Calculated properties

| crystal | space group | system | observed | theory | result |
|---|---|---|---|---|---|
| orthorhombic BaSi2 | - | - | formation enthalpy = -140 kJ/mol, or -0.484 eV/atom (powder, Knudsen effusion vapour pressures) | the RPA on formation and cohesion (on r2SCAN's orbitals) | formation energy by the RPA -0.41 eV per atom; cohesive energy by the RPA 3.99 eV per atom |
| WZnN2 | P63/mmc | - | - | a learned potential, on a structure that the potential relaxed and DFT didn't | volume by a learned potential, on a structure that it relaxed and DFT didn't 9.79 Å³ per atom; formation energy by a learned potential, on a structure that it relaxed and DFT didn't -0.345 eV per atom; energy above rivals by a learned potential, on a structure that it relaxed and DFT didn't -27 meV per atom |
| TcTe2O6 | P-421m | - | - | r2SCAN meta-GGA | largest atomic moment 1.41 μB; magnetisation 0.00 T; lead of parallel spins over the best other order -357 meV per magnetic atom |
| RbNdTa2O6 | P4/mmm | no spin | - | r2SCAN meta-GGA | volume 13 Å³ per atom |
| NiCuO2 | I41/amd | - | - | r2SCAN+U | largest atomic moment 1.65 μB; magnetisation 0.00 T; lead of parallel spins over the best other order -107 meV per magnetic atom |
| AlFeCr | P4/nmm | - | - | r2SCAN meta-GGA | density 5.79 g/cm³; energy above competing phases 28 meV/atom; cohesive energy 4.08 eV/atom; states at Fermi level 0.39 per eV per atom |
| Fe9(OH)27·5H2O | P1 | - | - | r2SCAN+U+rVV10 | formation energy -1.2 eV per atom |
| Zn3Mn3C | Pbcm | - | - | GGA-PBEsol | density 7.99 g/cm³; energy above competing phases 90 meV/atom; states at Fermi level 0.60 per eV per atom |
| NiBi3O6 | P1 | - | - | r2SCAN+U+rVV10 | calculated band gap 1.5 eV |
| Bi4Sn2GaAg | P3m1 | - | - | r2SCAN+rVV10 | net magnetic moment 0.0 μB per atom |
| TiBeN2 | P3m1 | - | - | r2SCAN meta-GGA | bulk modulus 238 GPa |
| WFe6O12 | R-3 | - | - | r2SCAN meta-GGA | density 6.09 g/cm³; energy above competing phases 77 meV/atom; cohesive energy 5.43 eV/atom |
| BeFeSi | Pnma | - | - | HSE06 hybrid DFT | calculated band gap 1.6 eV |
| MgAg2O2 | P21212 | - | - | r2SCAN meta-GGA | volume 14 Å³ per atom |
| BiAgFr2Br6 | Fm-3m | - | - | HSEsol | net magnetic moment 0.0 μB per atom |
| ScPb2SbO6 | R3 | - | - | r2SCAN meta-GGA | density 8.36 g/cm³; cohesive energy 4.98 eV/atom |